First-principles data

Within MACE-MPA-0 (machine-learned potential), C on the N site (site 1 of 2) in β-NaFeO2-type MgSiN₂ (on 1 of 16 sublattice sites) is found to have an energy of substitution of 3.16 eV.

W2Ti2S5Te3 (Cm) was studied in PBE+D3(BJ), where its electronic DOS in a window of about ±0.4 eV centered on the Fermi energy equals 0.549 states/eV per atom.

The (010) surface of CoNiGeSi (Pmc21) (17.8 Å film) was studied in GGA-PBEsol (remark: doubtful: it includes the strain energy of another functional's geometry), where its surface energy σ equals 2.17 J/m2.

Sn on the In site in InP (I-4m2) (doped at 1 in 16, biaxially strained by -0.5% in the (001) plane) was studied in PBE+D3 (remark: doubtful: it includes the strain energy of another functional's geometry), where its energy of substitution equals 0.85 eV.

Within HSE, In on the Ti site (site 1 of 2) in HfZrTi₂O₈ (Pmm2) (on 1 of 4 sublattice sites) is found to have a calculated widest DOS gap near the Fermi level E_F of 1.666 eV, a calculated occupied-unoccupied gap of 0.858 eV, a net μ_spin per cell of 1 μ_B and a largest local spin magnetic moment μ_spin of 0.765 μ_B.

A neutral Ti vacancy in TiZrS₂Se₂ (P-3m1) (supercell of 24 atoms) was studied in PBE+D3(BJ), where its electronic DOS in a window of about ±0.4 eV centered on the Fermi energy equals 0.452 states/eV per atom.

Sb on the In site in InPbTe₂ (R-3m) (on 1 of 7 sublattice sites) was studied in GGA-PBE, where its energy of substitution equals 0.44 eV.

Within GGA-PBE, Tl on the Cd site in Lu₂CdS₄ (I4₁/amd) (on 1 of 4 sublattice sites) is found to have an energy of substitution of 1.18 eV.

The (100) face of SrPd₂As₂ (I4/mmm) (film 4.4 angstroms in thickness) was studied in r²SCAN, where its average nearest-neighbor distance equals 2.567 Å, its geometric slab thickness excluding atomic radii equals 2.463 Å and its minimum interatomic distance equals 2.462 Å.

Within GGA-PBEsol, CaBi₂ (Cmcm) is found to have a lattice parameter a of 4.719 Å, a lattice parameter b of 16.77 Å, a unit cell dimension c of 4.527 Å, a density ρ of 8.494 g cm⁻³, an average nearest-neighbor distance of 3.256 Å and a minimum interatomic distance of 3.178 Å. Experimentally, it has a = 4.696, b = 17.081, c = 4.611 Å (orthorhombic ZrSi2 type, 300 K, powder XRD, on the paper's own axes).

The (010) face of Ba₂LaTaO₆ (C2/m) (film 12.3 angstroms in thickness) was studied in GGA-PBE, where its ionization potential (IP) equals 4.89 eV.

Within DFT-LDA, a neutral Mg vacancy in CaMg₃O₈ (R-3) (supercell of 24 atoms) is found to have a mean radial shift ⟨Δr⟩ of the defect's first neighbours (negative if inward) of 0.143 Å and a maximum host-atom displacement Δr_max of 0.407 Å.